DFT results

Calculations on TaNb2MoCo8 (space group P-4m2) with MACE-MPA-0 (machine-learned potential) yield a VRH shear modulus G of 77.61 GPa, an aggregate Young's modulus Y (VRH) of 209.4 GPa, a C11 of 338.3 GPa, a C12 of 171.3 GPa, a C13 of 184.4 GPa and a C33 of 325.9 GPa. Calculations on ordered Si0.5Sn0.5 (space group P3m1, no. 156) with GFN1-xTB (tight binding) yield a VRH shear modulus G of 19.48 GPa, an aggregate Young's modulus Y (VRH) of 51.84 GPa, a C11 of 71.02 GPa, a C12 of 31.56 GPa, a C13 of 39.80 GPa and a C33 of 108.0 GPa. Calculations on Ta3SbO10 (space group Pm, no. 6) with MACE-MPA-0 (machine-learned potential) yield a VRH shear modulus G of 27.20 GPa, an aggregate Young's modulus Y (VRH) of 64.15 GPa, a Poisson's ratio (Voigt–Reuss–Hill average) of 0.179, a polycrystalline longitudinal elastic wave velocity vl of 3.485 km s⁻¹, a speed of sound (shear waves, polycrystal) of 2.179 km s⁻¹ and a ΘD (elastic) of 277.5 K. Calculations on MoNbTaP3 (space group R3, no. 146) with SevenNet-0 (machine-learned potential) yield a VRH shear modulus G of 72.34 GPa, an aggregate Young's modulus Y (VRH) of 192.2 GPa, a C11 of 234.3 GPa, a C12 of 117.7 GPa, a C13 of 172.9 GPa and a C33 of 375.2 GPa. With PET-OMAD-S (machine-learned potential), we obtain for ordered Hf1.5Zr1.5Al3C5 (space group P3m1, no. 156) a VRH shear modulus G of 147.6 GPa, an aggregate Young's modulus Y (VRH) of 353.9 GPa, a C11 of 391.4 GPa, a C12 of 122.1 GPa, a C13 of 97.43 GPa and a C33 of 350.4 GPa. Calculations on Sc2GeSnO7 (space group Cm, no. 8) with MACE-MPA-0 (machine-learned potential) yield a VRH shear modulus G of 43.07 GPa, an aggregate Young's modulus Y (VRH) of 115.1 GPa, a Poisson's ratio (Voigt–Reuss–Hill average) of 0.336, a polycrystalline longitudinal elastic wave velocity vl of 6.368 km s⁻¹, a speed of sound (shear waves, polycrystal) of 3.165 km s⁻¹ and a ΘD (elastic) of 440.8 K. Calculations on In3La (space group P4/mmm) (on the lattice of Li3La) with PET-OMAD-S (machine-learned potential) yield a VRH shear modulus G of 24.12 GPa, an aggregate Young's modulus Y (VRH) of 62.83 GPa, a C11 of 100.4 GPa, a C12 of 85.01 GPa, a C13 of 24.94 GPa and a C33 of 58.25 GPa. With PET-OMAD-S (machine-learned potential), we obtain for Pd2PtHfGe2 (space group P2/m, no. 10) a VRH shear modulus G of 30.28 GPa and an aggregate Young's modulus Y (VRH) of 85.22 GPa. Calculations on Ga6P5As (space group R3, no. 146) with SevenNet-0 (machine-learned potential) yield a VRH shear modulus G of 30.61 GPa, an aggregate Young's modulus Y (VRH) of 80.43 GPa, a C11 of 113.0 GPa, a C12 of 53.03 GPa, a C13 of 46.96 GPa and a C33 of 127.5 GPa. Calculations on pyrite-type nickel diarsenide with PET-OMAD-S (machine-learned potential) yield a VRH shear modulus G of 53.46 GPa, an aggregate Young's modulus Y (VRH) of 140.0 GPa, a C11 of 214.6 GPa, a C12 of 76.23 GPa, a C44 of 44.94 GPa and a Poisson's ratio (Voigt–Reuss–Hill average) of 0.309. With PET-OMat-S (machine-learned potential), we obtain for Co3Ru3TiTa (space group P4mm, no. 99) a VRH shear modulus G of 93.23 GPa, an aggregate Young's modulus Y (VRH) of 245.3 GPa, a C11 of 291.6 GPa, a C12 of 169.6 GPa, a C13 of 193.3 GPa and a C33 of 304.0 GPa. Measurements on GaAs (F-43m) find a shear modulus of 47 GPa (polycrystal, 298 K) and a Young's modulus of 119 GPa (single crystal). Calculations on wurtzite GaAs (space group P63mc) with PET-OMAD-S (machine-learned potential) yield a VRH shear modulus G of 36.73 GPa, an aggregate Young's modulus Y (VRH) of 92.72 GPa and an energy relative to zinc blende of 3.83 meV atom⁻¹. With SevenNet-0 (machine-learned potential), we obtain for AlCuTi2 (space group P3m1, no. 156) a VRH shear modulus G of 17.72 GPa, an aggregate Young's modulus Y (VRH) of 50.47 GPa, a C11 of 122.9 GPa, a C12 of 101.2 GPa, a C13 of 99.32 GPa and a C33 of 161.6 GPa. With PET-OMAD-S (machine-learned potential), we obtain for NbMoN2 (space group P-6m2) a VRH shear modulus G of 198.8 GPa, an aggregate Young's modulus Y (VRH) of 496.3 GPa, a C11 of 510.5 GPa, a C12 of 211.8 GPa, a C13 of 205.0 GPa and a C33 of 720.9 GPa. In experiments on SrTiO3 (Pm-3m), the shear modulus is 117 GPa (perovskite, isotropic aggregate), the Young's modulus is 285 GPa, the C11 is 322 GPa (cubic perovskite, resonant ultrasound spectroscopy), the C12 is 102 GPa (single crystal) and the C44 is 121.5 GPa (single crystal, 300 K). Calculations on cubic strontium titanate with PBE yield a VRH shear modulus G of 108.7 GPa, an aggregate Young's modulus Y (VRH) of 268.7 GPa, a C11 of 312.9 GPa, a C12 of 97.91 GPa and a C44 of 109.5 GPa. Calculations on ordered CdSe0.5Te0.5 (space group P3m1, no. 156) with PBEsol yield a VRH shear modulus G of 14.06 GPa, an aggregate Young's modulus Y (VRH) of 38.28 GPa and an energy difference ΔE with respect to the P-4m2 phase of 6.06 meV atom⁻¹. Experimentally, Ge3N4 (Fd-3m) has a shear modulus of 141 GPa (γ, spinel, nanoindentation). Calculations on gamma-Ge3N4 (space group Fd-3m) with PBE yield a VRH shear modulus G of 157.7 GPa, an aggregate Young's modulus Y (VRH) of 379.3 GPa, a C11 of 347.0 GPa, a C12 of 145.1 GPa and a C44 of 212.7 GPa. Measurements on BP (F-43m) find a shear modulus of 136 GPa, a Young's modulus of 324 GPa, a C11 of 315 GPa (zincblende), a C12 of 100 GPa (293 K) and a C44 of 160 GPa (zincblende, 298 K, Brillouin scattering). Calculations on zinc-blende BP (space group F-43m) with LDA yield a VRH shear modulus G of 171.9 GPa, an aggregate Young's modulus Y (VRH) of 387.2 GPa, a C11 of 359.8 GPa, a C12 of 79.20 GPa and a C44 of 196.9 GPa. Calculations on Nb2Ta2Ti3N7 (space group R3m, no. 160) with PET-OMAD-S (machine-learned potential) yield a VRH shear modulus G of 132.1 GPa, an aggregate Young's modulus Y (VRH) of 343.3 GPa, a C11 of 450.6 GPa, a C12 of 149.6 GPa, a C13 of 243.0 GPa and a C33 of 391.6 GPa. With PET-OMat-S (machine-learned potential), we obtain for ordered Ta0.2Nb0.8C (space group Amm2, no. 38) a VRH shear modulus G of 84.98 GPa, an aggregate Young's modulus Y (VRH) of 230.4 GPa, a Poisson's ratio (Voigt–Reuss–Hill average) of 0.356, a polycrystalline longitudinal elastic wave velocity vl of 6.615 km s⁻¹, a speed of sound (shear waves, polycrystal) of 3.130 km s⁻¹ and a ΘD (elastic) of 461.5 K. Calculations on AlAg2YH8 (space group I-4, no. 82) with PET-MAD-S 1.6 (machine-learned potential) yield a VRH shear modulus G of 10.82 GPa, an aggregate Young's modulus Y (VRH) of 30.35 GPa, a C11 of 67.15 GPa, a C12 of 37.43 GPa, a C13 of 43.30 GPa and a C33 of 90.09 GPa. Calculations on InGaAl4Sb6 (space group P3m1) with PBE yield a VRH shear modulus G of 26.91 GPa, an aggregate Young's modulus Y (VRH) of 67.66 GPa, a C11 of 86.82 GPa, a C12 of 28.81 GPa and a C13 of 23.55 GPa. With MACE-MPA-0 (machine-learned potential), we obtain for NbWSi4 (space group I4_1/amd, no. 141) a VRH shear modulus G of 164.4 GPa, an aggregate Young's modulus Y (VRH) of 404.4 GPa, a C11 of 491.4 GPa, a C12 of 76.04 GPa, a C13 of 134.8 GPa and a C33 of 591.0 GPa. With PBEsol, we obtain for PbSnCaCl6 (space group P312, no. 149) a VRH shear modulus G of 9.66 GPa, an aggregate Young's modulus Y (VRH) of 26.27 GPa, a C11 of 44.88 GPa, a C12 of 28.48 GPa and a C13 of 26.97 GPa. With PET-OMat-S+D3(BJ) (machine-learned potential), we obtain for ordered Sc0.2Ga0.4Al0.4N (space group P-1, no. 2) a VRH shear modulus G of 146.6 GPa, an aggregate Young's modulus Y (VRH) of 360.1 GPa, a highest Gamma-point phonon wavenumber of the calculated cell of 708.8 cm-1, an E − E(C2/m ordering) of -0.587 meV atom⁻¹, a Poisson's ratio (Voigt–Reuss–Hill average) of 0.228 and a polycrystalline longitudinal elastic wave velocity vl of 8.728 km s⁻¹. With PET-OMat-S (machine-learned potential), we obtain for NiMoSiGe (space group Pmm2, no. 25) a VRH shear modulus G of 51.46 GPa, an aggregate Young's modulus Y (VRH) of 140.0 GPa, a Poisson's ratio (Voigt–Reuss–Hill average) of 0.360, a polycrystalline longitudinal elastic wave velocity vl of 5.486 km s⁻¹, a speed of sound (shear waves, polycrystal) of 2.564 km s⁻¹ and a ΘD (elastic) of 360.5 K. With PET-OMat-S (machine-learned potential), we obtain for NiFe2MnB2 (space group Fmm2, no. 42) a VRH shear modulus G of 121.1 GPa, an aggregate Young's modulus Y (VRH) of 307.5 GPa, a Poisson's ratio (Voigt–Reuss–Hill average) of 0.270, a polycrystalline longitudinal elastic wave velocity vl of 7.169 km s⁻¹, a speed of sound (shear waves, polycrystal) of 4.027 km s⁻¹ and a ΘD (elastic) of 637.8 K. In experiments on Ag (Fm-3m), the shear modulus is 30 GPa (polycrystal, annealed, commercial purity), the Young's modulus is 75.8 GPa (298 K), the C11 is 124 GPa (single crystal, 300 K), the C12 is 93.4 GPa (fcc, 298 K) and the C44 is 46.1 GPa (single crystal). Calculations on Ag (space group Fm-3m) with MACE-MPA-0 (machine-learned potential) yield a VRH shear modulus G of 26.25 GPa, an aggregate Young's modulus Y (VRH) of 71.20 GPa, a C11 of 100.4 GPa, a C12 of 73.58 GPa and a C44 of 41.02 GPa. With PET-MAD-S 1.6 (machine-learned potential), we obtain for Bi2CuAg5 (space group Pm, no. 6) a VRH shear modulus G of 12.13 GPa and an aggregate Young's modulus Y (VRH) of 34.48 GPa. Calculations on B6N5P (space group Cm, no. 8) with PBEsol yield a VRH shear modulus G of 295.0 GPa, an aggregate Young's modulus Y (VRH) of 674.6 GPa, a Poisson's ratio (Voigt–Reuss–Hill average) of 0.143, an empirical-model Hv of 44.55 GPa and a polycrystalline longitudinal elastic wave velocity vl of 14.46 km s⁻¹. Calculations on Li7SbO6 (space group R3, no. 146) with PET-OMAD-S (machine-learned potential) yield a VRH shear modulus G of 60.26 GPa, an aggregate Young's modulus Y (VRH) of 148.3 GPa, a C11 of 166.1 GPa, a C12 of 50.55 GPa, a C13 of 56.61 GPa and a C33 of 165.1 GPa. Calculations on Co9Fe (space group Amm2, no. 38) with PET-OMat-S (machine-learned potential) yield a VRH shear modulus G of 90.02 GPa and an aggregate Young's modulus Y (VRH) of 209.5 GPa.